DFT results

We ran PET-MAD-S 1.6 (machine-learned potential) on Ca3MgC6 (Pm) and found that its polycrystalline shear modulus in the Voigt-Reuss-Hill approximation is 24.56 GPa, its Hill-averaged Young's modulus is 66.42 GPa, its highest phonon frequency at q = 0 for the cell used in the calculation is 1751 1/cm, its Poisson's ratio (Voigt–Reuss–Hill average) is 0.352, its longitudinal wave speed cL in a polycrystal is 6.872 km/s and its vt (polycrystal) is 3.280 km/s.

When Ni substituting for Pt (site 1 of 4) in Pt9Zn2Sn (P4/mmm) (1 in 18) is calculated with TM (remark: doubtful: it includes the strain energy of another functional's geometry), the energy of substitution is 0.16 eV.

When ordered Ga0.8Al0.2As (Cm) is calculated with DFT (PBEsol) (remark: without LO-TO splitting), the highest Γ-point phonon frequency is 359 1/cm.

We ran WC on the (1 0 1) Rb2TeAt6 surface (I4/m) (20.2 Å film) (remark: doubtful: it includes the strain energy of another functional's geometry) and found that its surface energy σ is 0.06 J/m^2.

We ran r2SCAN meta-GGA on Al8WHf3 (Cm) and found that its lattice parameter a is 8.968 Å, its unit-cell edge length b is 5.178 Å and its unit cell dimension c is 8.987 Å.

We ran r2SCAN meta-GGA on the (0 1 0) BiIn2Te surface (Cmcm) (8.9 Å film) and found that its calculated Eg is 0.00 eV.

We ran mBEEF on Cd2Zn2S3Se (R3m) (remark: doubtful: it includes the strain energy of another functional's geometry) and found that its E_form is -0.76 eV per atom.

We ran rVV10 on VTi3Te8 (R-3m) and found that its mean atomic volume is 28.3 Å³ per atom.

We ran HSE06+D3(BJ) on Pb_S in β-GaS (P6_3/mmc) (1 in 16) and found that its calculated largest spacing between adjacent energy levels near the Fermi level is 0.324 eV and its calculated energy separation between the highest filled and lowest empty states is 0.000 eV. Experiment gives undoped GaS (P63/mmc) a band gap of 2.5 eV.

We ran PET-MAD-S 1.6+D3(BJ) (machine-learned potential) on AgCu3Ca4Te4F4 (I-42m) and found that its E_form is -2.07 eV per atom.

We ran r2SCAN meta-GGA on the (1 1 0) Al5Ni2CoRu2 surface (P4/mmm) (8.3 Å film) and found that its calculated Eg is 0.00 eV.

We ran HSE06 hybrid DFT on Pt_Rh in GaRh2Hf (I4/mmm) (1 in 16) and found that its energy of substitution is 0.18 eV.

When SnAu3Sc4 (R-3m) is calculated with PET-MAD-S 1.6 (machine-learned potential), the stiffness matrix element C44 is 29.52 GPa, the Poisson's ratio (Voigt–Reuss–Hill average) is 0.361, the longitudinal wave speed cL in a polycrystal is 3.708 km/s, the vt (polycrystal) is 1.728 km/s and the Debye temperature (elastic) is 212.5 K.

When BaScAgS2Se (Cmcm) is calculated with vdW-DF-C09, the calculated Eg is 1.06 eV.

When Cr2MnTeO8 (Cmmm) is calculated with r2SCAN meta-GGA (remark: not the ground state), the lattice parameter a is 6.299 Å, the unit-cell edge length b is 6.452 Å, the unit cell dimension c is 5.993 Å, the theoretical density is 5.652 g cm⁻³, the mean nearest-neighbor separation is 1.914 Å and the shortest interatomic distance d_min is 1.890 Å.

We ran SG4 on SnTe2 (P-3m1) and found that its mean atomic volume is 29.6 Å³ per atom.

We ran HSE06 hybrid DFT on neutral Cd_i in CdPb4STe4 (P-1) (30-atom cell, from the pure elements) (remark: doubtful: it includes the strain energy of another functional's geometry) and found that its formation enthalpy is 1.78 eV.

When Ta substituting for La in rhombohedral LaAlO3 (R-3c) (1 in 8) is calculated with TM, the total spin moment per cell is 2 μB and the largest on-site spin moment is 1.262 μB.

When neutral V_Sn (site 2 of 5) in ordered SnS1.2Se0.8 (P3m1) (45-atom cell) is calculated with HSE06+D3(BJ), the calculated largest spacing between adjacent energy levels near the Fermi level is 0.201 eV and the calculated energy separation between the highest filled and lowest empty states is 0.201 eV. Experiment gives undoped SnS1.2Se0.8 (alloy, P-3m1) an optical gap of 1.71 eV (300 K, piezoreflectance).

When neutral V_Ir (site 1 of 5) in Ir12Hf3Sc (P4/mmm) (32-atom cell) is calculated with r²SCAN+D3(BJ)-ATM, the electronic density of states near the Fermi level (within about 0.4 eV) is 0.774 states/eV per atom.

When S_Te in HfRb4Te4 (I-42m) (1 in 16) is calculated with r2SCAN meta-GGA, the energy of substitution is -0.71 eV.

We ran HSE06 hybrid DFT on TiV5 (P2/m) and found that its mean atomic volume is 13.7 Å³ per atom.

We ran DFT-LDA on GeSiCSn (Pmm2) and found that its calculated Eg is 0.00 eV.

When Ga2In3As2Sb3 (R3m) is calculated with HSE06 hybrid DFT, the calculated energy separation between the highest filled and lowest empty states is 0.084 eV.

When AgYMg2 (Cmcm) is calculated with DFT (PBEsol), the electronic density of states near the Fermi level (within about 0.4 eV) is 0.628 states/eV per atom.

When neutral V_O in SnBa3O (Imma) (30-atom cell, from the pure elements) is calculated with r2SCAN meta-GGA, the formation enthalpy is 6.52 eV.

We ran optB88-vdW on the (10-10) GaRuMg2 surface (P6_3/mmc) (3.7 Å film) (remark: doubtful: it includes the strain energy of another functional's geometry) and found that its surface energy σ is 1.16 J/m^2.

When In3AlAu4Ti4 (Imm2) is calculated with r2SCAN meta-GGA (remark: doubtful: the average over energy may be far from the value at the Fermi level itself, and can even change the other way), the electronic density of states near the Fermi level (within about 0.4 eV) is 0.808 states/eV per atom.

We ran N12 on W_Pd in PdSe2 (Pa-3) (1 in 8) and found that its electronic density of states near the Fermi level (within about 0.4 eV) is 0.562 states/eV per atom.

We ran r²SCAN+rVV10 on neutral O_i in AlCoTa4 (P4/mcc) (24-atom cell, from the pure elements) and found that its formation enthalpy is -2.71 eV.

We ran PET-OMAD-S (machine-learned potential) on GaB4As2P2Sb (P1) and found that its bulk modulus is 121 GPa.

We ran r2SCAN meta-GGA on Rh substituting for Sn in Cu2HgSnTe4 (I-42m) (1 in 4) and found that its energy of substitution is 0.80 eV.